PET-OMat-S (machine-learned potential) run on orthorhombic TaV₄Ga₃ in Immm finished: volume = 14.6 Å3/atom
MACE-MPA-0 (machine-learned potential) run on tetragonal FePd₂Ni₅ in I4/mmm finished: volume = 12.3 Å3/atom
r2SCAN meta-GGA run on trigonal Ta₂CN in P3m1 finished: volume = 13.5 Å3/atom
r2SCAN meta-GGA run on hexagonal ZrW₂ in P6₃/mmc finished: volume = 18.5 Å3/atom; vs measured: ZrW2 (Fd-3m): volume = 18.51 Å³/atom (diffraction)
PET-OMat-S (machine-learned potential) run on tetragonal TiNb in P4/nmm finished: volume = 17.8 Å3/atom
r2SCAN meta-GGA run on Au5Cu3 in P4/mmm finished: volume = 15.3 Å3/atom
HSE06 hybrid DFT run on monoclinic ZrTiTa₃Si₄ in P2₁ finished: volume = 16.0 Å3/atom
r2SCAN meta-GGA run on Nb3As2P in Imm2 finished: volume = 17.0 Å3/atom
PET-OMAD-S (machine-learned potential) run on orthorhombic Mg₃AlSc₂Cd₂ in Immm finished: volume = 20.4 Å3/atom
r2SCAN meta-GGA run on Cd2SSe in I-42d finished: volume = 27.1 Å3/atom
DFT (PBEsol) run on PdNi2B in Cmcm finished: volume = 10.1 Å3/atom
EAM (force field) run on Ag7Cu in P4/mmm finished: volume = 16.4 Å3/atom
r2SCAN meta-GGA run on hexagonal Ca₃Ag₃As₂Sb in P6̄2m finished: volume = 22.4 Å3/atom
HSE06 hybrid DFT run on tetragonal Zr₂Pt₂GaBi in I4̄2d finished: volume = 21.1 Å3/atom
DFT (PBEsol) run on Mg2GeO4 in R-3 finished: volume = 13.4 Å3/atom; vs measured: Mg2GeO4 (Fd-3m): volume = 10.01 Å³/atom (diffraction)
r2SCAN meta-GGA run on trigonal ordered In₀.₅Al₀.₅As₀.₅Sb₀.₅ in P3m1 finished: volume = 28.8 Å3/atom
r2SCAN meta-GGA run on tetragonal ordered Na₀.₅Li₀.₅S in I4̄m2 finished: volume = 25.5 Å3/atom
MACE-MPA-0 (machine-learned potential) run on orthorhombic SrLaVO₄ in Cmcm finished: volume = 13.9 Å3/atom
MACE-MPA-0 (machine-learned potential) run on triclinic Ta₂RhNi₈ in P1̄ finished: volume = 12.4 Å3/atom
rVV10 run on W2ReS3Se3 in Cm finished: volume = 19.8 Å3/atom
PET-OMAD-S (machine-learned potential) run on cubic RhAsTe in P2₁3 finished: volume = 19.5 Å3/atom
r2SCAN meta-GGA run on orthorhombic Cu₂SnS₃ in Imm2 finished: volume = 20.0 Å3/atom; vs measured: Cu2SnS3 (Cc): volume = 20.11 Å³/atom (diffraction)
HSE06 hybrid DFT run on triclinic RuPt₅Ag₄Cu₄ in P1 finished: volume = 14.9 Å3/atom
r2SCAN meta-GGA run on K2OsBr6 in C2/m finished: volume = 31.2 Å3/atom; vs measured: K2OsBr6 (Fm-3m): volume = 30.35 Å³/atom (diffraction)